Simulation summary

[PBEsol+D3(BJ)] silicon(IV) oxide, slab model of the (001) surface, roughly 9 angstroms thick: electron affinity χ = 4.12 eV
[PBEsol] GaAlN₂ (P4/mmm), (110) face, film thickness 10.3 Å: electron affinity χ = 3.73 eV
[r2SCAN] SnSi₂Ge₃ (Imm2), (010) face, 6.1 Å thick hydrogen-passivated film: electron affinity χ = 3.15 eV
[HSE06@PBE] MgH₄ZnO₄, neutral missing O atom (V_O) (3-fold site) in a sheet, 20 atoms/cell (remark: doubtful): electron affinity χ = 0.90 eV
[PBE+D3(BJ)] α-copper indium selenide, (110) face, film thickness 6.2 Å: electron affinity χ = 4.07 eV; vs measured: CuInSe2 (chalcopyrite, I-42d): electron affinity 4.58 eV (300 K)
[PBE+D3(BJ)] K₅Sr₂As₃ (I4/mmm), (100) face, film thickness 10.8 Å: electron affinity χ = 1.58 eV
[RPBE] Cs₂SnBr₂I₄ (Imm2), (110) face, film thickness 13.7 Å: electron affinity χ = 5.05 eV
[PBE] InGaAlAs₃ (P3m1), (112̄0) face, film thickness 8.3 Å: electron affinity χ = 3.93 eV
[LDA] GaAl2P2As (Imm2), (010) surface, 5.9 Å film: electron affinity χ = 5.26 eV
[WC] hafnium titanate (C2/m), (100) face, film thickness 10.0 Å: electron affinity χ = 3.82 eV
[r2SCAN] gallium monoselenide, nanosheet: electron affinity χ = 3.47 eV
[r2SCAN] NaCl-type sodium hydride, (001) face, film thickness 21.5 Å: electron affinity χ = 0.59 eV
[r2SCAN+D3(BJ)] InGaPAs (R3m), (112̄0) face, film thickness 10.4 Å: electron affinity χ = 4.08 eV
[PBEsol] Sc₄AlN₅ (Immm), (010) face, film thickness 6.6 Å: electron affinity χ = 3.36 eV
[r2SCAN+D3(BJ)-ATM] Sr₂ZrTiO₆ (I4/m), (100) face, film thickness 8.3 Å: electron affinity χ = 2.91 eV
[LDA] Hf3Se4STe, sheet (remark: doubtful): electron affinity χ = 5.04 eV
[PBEsol] β-Ge3N4 (P63/m), (0001) surface, 7.7 Å film: electron affinity χ = 5.14 eV
[HSE06] ScHO2 (Cmc21), sheet, 1 layer: electron affinity χ = 0.93 eV
[HSE06] Zr₂N₂ClBr (R3m), nanosheet, layer count 3 (remark: doubtful): electron affinity χ = 5.02 eV
[revPBE+D3(BJ)] θ-aluminum(III) oxide (C2/m), (100) face, film thickness 11.5 Å: electron affinity χ = 2.43 eV; vs measured: Al2O3 (phase not stated): electron affinity 1.92 eV
[PBE] BeZnSe₂ (P3m1), (112̄0) face, film thickness 5.8 Å: electron affinity χ = 3.59 eV
[PBE] In₃AsSb₂ (I4̄m2), (100) face, film thickness 6.9 Å: electron affinity χ = 4.31 eV
[WC] antifluorite dilithium sulfide (Fm3̄m), (110) face, film thickness 4.0 Å: electron affinity χ = 1.72 eV
[rev-vdW-DF2] In₂AlP₂As (P3m1), (112̄0) face, film thickness 4.2 Å: electron affinity χ = 3.82 eV
[HSE06@PBE] monoclinic indium(II) selenide, nanosheet, layer count 2: electron affinity χ = 3.74 eV; vs measured: InSe (layered, R3m): electron affinity 4.45 eV (few layers)
[r2SCAN] Hf₄S₄TeSe₃, nanosheet (remark: doubtful): electron affinity χ = 4.90 eV
[PBE+D3(BJ)] Hf2Sn2S3Se5 (Cm), sheet, 2 layers (remark: doubtful): electron affinity χ = 5.21 eV
[PBEsol] Ge₅Sn (P3m1), (112̄0) face, 8.2 Å thick hydrogen-passivated film: electron affinity χ = 3.67 eV
[PBE] O3-sodium cobalt oxide (R3̄m), (112̄0) face, film thickness 8.7 Å: electron affinity χ = 3.11 eV
[PBEsol] InScO₃ (C2/m), (001) face, film thickness 19.7 Å: electron affinity χ = 3.71 eV
[LDA] 2H-stannic sulfide, nanosheet, layer count 3: electron affinity χ = 5.58 eV; vs measured: SnS2 (P-3m1): electron affinity 4.24 eV
[LDA] scandium orthoaluminate (R3c), (112̄0) face, film thickness 7.5 Å: electron affinity χ = 3.14 eV